{"formula": "HfNiSi", "sg": "F-43m, No. 216", "case": "+2.25% axial strain in the [001] direction", "xc": "optB86b-vdW", "remark": "without LO-TO splitting", "highest-frequency Γ mode without LO–TO splitting [1/cm]": 308}
{"formula": "HgBrI", "sg": "P-4m2, No. 115", "xc": "SevenNet-l3i5+D3(BJ) (machine-learned potential)", "atomic volume [Å³/atom]": 37.5}
{"formula": "cubic strontium titanate", "sg": "Pm-3m, No. 221", "case": "+1% axial strain in the [110] direction", "xc": "rSCAN", "energy relative to the unstrained structure [meV per atom]": 0.953, "uniaxial stress (+ tensile, − compressive) [GPa]": 2.970}
{"formula": "Mg2Zn5O7", "sg": "Cm, No. 8", "case": "biaxially strained by +1.2% in the (001) plane", "xc": "rigid-ion Morse (force field)", "energy relative to the unstrained structure [meV per atom]": 2.328, "mean in-plane normal stress in the tension-positive convention [GPa]": 2.652}
{"formula": "LiSbSe2", "sg": "I41/amd, No. 141", "case": "biaxially strained by +1.5% in the (100) plane", "xc": "r²SCAN", "atomic volume [Å³/atom]": 23.5}
{"formula": "MoSeTe", "case": "two-dimensional structure, isotropic in-plane strain of -1.2%", "xc": "r²SCAN", "energy relative to the unstrained structure [meV per atom]": 3.833, "average in-plane stress σ2D (+ tensile, − compressive) [N/m]": -1.528}
{"formula": "NbMo2N3", "sg": "P-3m1, No. 164", "xc": "PBE", "DOS within ~0.4 eV of EF [states/eV per atom]": 0.443}
{"formula": "TiSn2Te6", "sg": "P-3m1", "xc": "optB88-vdW", "DOS within ~0.2 eV of EF [states/eV per atom]": 0.537}
{"formula": "Te3O4", "sg": "Pmmm, No. 47", "xc": "r2SCAN+D3(BJ)-ATM", "atomic volume [Å³/atom]": 21.6}
{"formula": "Hg4SnSeTe4", "sg": "R3m, No. 160", "case": "lattice fixed to that of Pb4SnSeTe4", "xc": "PBEsol", "remark": "doubtful", "DOS within ~0.2 eV of EF [states/eV per atom]": 0.424}
{"formula": "CuIn2SnO6", "sg": "P-6m2", "case": "-0.5% biaxial strain in the (0001) plane", "xc": "r²SCAN", "ε⊥ (normal to the (0001) plane) [%]": 0.532}
{"formula": "Al2NP", "sg": "P-6m2, No. 187", "xc": "r²SCAN", "remark": "doubtful: it includes the strain energy of another functional's geometry", "formation energy from the elements [eV/atom]": -0.04}
{"formula": "Li2TaNbS6", "sg": "P4/m, No. 83", "xc": "PBEsol", "formation energy from the elements [eV/atom]": -0.91}
{"formula": "Mg3ZnO4", "sg": "P4/mmm", "xc": "LDA (VWN)", "remark": "doubtful: it includes the strain energy of another functional's geometry", "structural energy difference relative to the R-3m form [meV per atom]": -2.58}
{"formula": "Mo2Fe", "sg": "Fmmm", "case": "+3% uniaxial strain along [001]", "xc": "r²SCAN", "net magnetic moment μ [μ_B/atom]": 0.78}
{"formula": "Cd3HgTe4", "sg": "R3m", "xc": "r²SCAN", "electron band mass [m0]": 0.05}
{"formula": "Na2HCl", "sg": "R-3m", "case": "+1% biaxial strain in the (10-10) plane", "xc": "HSE06@PBE", "calculated minimum direct band gap [eV]": 5.076}
{"formula": "Bi", "sg": "P4/nmm", "measured": "Bi (R-3m): volume = 35.39 Å³/atom (diffraction)", "xc": "r²SCAN", "remark": "doubtful", "atomic volume [Å³/atom]": 34.5}
{"formula": "Sr2BiTaO6", "sg": "R-3, No. 148", "case": "biaxially strained by +1% in the (0001) plane", "xc": "PBEsol", "a [Å]": 6.053, "cell length c [Å]": 14.07, "density [g cm⁻³]": 7.378, "mean NN distance [Å]": 2.135, "minimum distance from Ta to its nearest neighbors [Å]": 2.001, "longest Ta bond length in the first coordination shell [Å]": 2.001}
{"formula": "Pb2CuO3", "sg": "Immm, No. 71", "xc": "PBEsol", "atomic volume [Å³/atom]": 14.8}
{"formula": "beryllium (Be)", "sg": "Fm-3m, No. 225", "measured": "Be (P63/mmc): volume = 8.11 Å³/atom (diffraction)", "xc": "PBE", "atomic volume [Å³/atom]": 7.8}
{"formula": "KScTi2O6", "sg": "Amm2, No. 38", "case": "P = 10 GPa", "xc": "PBE", "mh* (harmonic average over directions) [m0]": 1.556}
{"formula": "Hg2InAs", "sg": "P63/mmc, No. 194", "case": "P = 2 GPa", "xc": "PBE", "calculated Eg [eV]": 0.00}
{"formula": "PtNi3GeSi3", "sg": "Pm, No. 6", "case": "+2.4% (010) biaxial strain, out-of-plane dimension fixed", "xc": "PBEsol", "mean NN distance [Å]": 2.350, "minimum distance from Ge to its nearest neighbors [Å]": 2.399, "longest Ge bond length in the first coordination shell [Å]": 2.619}
{"formula": "CoNi3Si4", "sg": "R3, No. 146", "xc": "PBE", "a [Å]": 6.361, "cell length c [Å]": 7.728, "density [g cm⁻³]": 6.390, "mean NN distance [Å]": 2.353, "minimum distance from Co to its nearest neighbors [Å]": 2.320, "longest Co bond length in the first coordination shell [Å]": 2.420}
{"formula": "Te2MoO9", "sg": "Cmmm", "xc": "SevenNet-l3i5 (machine-learned potential)", "atomic volume [Å³/atom]": 15.1}
{"formula": "Ga2Se2Te", "case": "two-dimensional structure", "xc": "HSE06", "remark": "doubtful: this k-mesh is coarse for a metal", "workfunction [eV]": 5.01}
{"formula": "H2MnFeO4", "sg": "Pmc21, No. 26", "case": "P = 6 GPa", "xc": "r²SCAN", "a [Å]": 3.007, "b [Å]": 4.451, "cell length c [Å]": 9.661, "density [g cm⁻³]": 4.542, "mean NN distance [Å]": 1.373, "minimum distance from O to its nearest neighbors [Å]": 0.997}
{"formula": "manganese diboride (MnB2)", "sg": "P6/mmm, No. 191", "case": "biaxially strained by -1.5% in the (0001) plane", "measured": "unstrained MnB2 (P6/mmm): a = 3.009, c = 3.039 Å; unstrained MnB2 (hexagonal, P6/mmm): density = 5.3 g/cm³ (298 K)", "xc": "PBEsol", "a [Å]": 2.942, "cell length c [Å]": 2.921, "density [g cm⁻³]": 5.803, "mean NN distance [Å]": 1.879, "minimum distance from Mn to its nearest neighbors [Å]": 2.240, "longest Mn bond length in the first coordination shell [Å]": 2.240}
{"formula": "magnesium indium telluride (MgIn2Te4)", "sg": "I-4, No. 82", "xc": "PBEsol", "remark": "doubtful", "low-frequency dielectric constant": 12.2}
{"formula": "magnesium germanium nitride (MgGeN2)", "sg": "R-3m, No. 166", "xc": "PBEsol", "low-frequency dielectric constant": 21.9}
{"formula": "NaH2AlCO5", "sg": "Imma, No. 74", "case": "+2% axial strain in the [001] direction", "xc": "PBE0@PBE", "calculated Eg [eV]": 7.90}